Computed values

formula, symmetry, case, functional, calculated widest gap near the Fermi level [eV], calculated gap between filled and empty levels [eV], experiment
HfSSe, P3m1, under +1% of biaxial strain in the (0001) plane, HSE06@PBE, 1.507, 1.507, -
half-Heusler ZnLiN, -, "Li-site Hg, 1 in 16", GGA-PBEsol, 0.800, 0.000, undoped ZnLiN (F-43m): band gap = 1.98 eV (photoacoustic spectroscopy)